Simulation summary

Crystal	Case	Method	V/N [Å³/atom]	experimental value
B2 MnNi	at 1.5 GPa	DFT (PBEsol)	11.7	MnNi (Pm-3m) at ambient pressure: volume = 13.23 Å³/atom (diffraction)